Computed values

compound	space group	case	theory	remark	result	experimental value
TbCuGe	P63/mmc	spin polarisation off	r²SCAN	-	ΔH_f -0.8 eV/atom	-
Hf2MnNi	Fm-3m	-	r²SCAN	-	largest local moment 0.65 μB; spontaneous magnetization 0.18 T; Fermi-level spin polarization magnitude 23 %; energy of the lowest non-ferromagnetic order relative to the ferromagnetic state 1 meV per magnetic atom	-
Sc2RhPt	Fm-3m	-	GGA-PBE	-	ΔH_f -1.1 eV/atom	-
TlAgCdSe2	Pmc21	-	r2SCAN+rVV10	-	shear modulus of elasticity 10 GPa; Young modulus 26 GPa	-
tetragonal CsTcO4	-	-	r²SCAN	-	ΔH_f -1.9 eV/atom	-
Ni2Fe2Tc2O9	P-3c1	-	r2SCAN+U	-	density 6.06 g/cc; energy relative to competing phases 49 meV atom⁻¹	-
AgScTh2Se6	P21/c	-	r2SCAN+D4	the crystal is unstable	energy required to release solid Se 0.10 eV/atom	-
Gd2Si2O7	C2/m	-	GGA-PBE	-	volume 14 A^3/atom	Gd2Si2O7 (P-1): volume 12.29 Å³/atom (diffraction)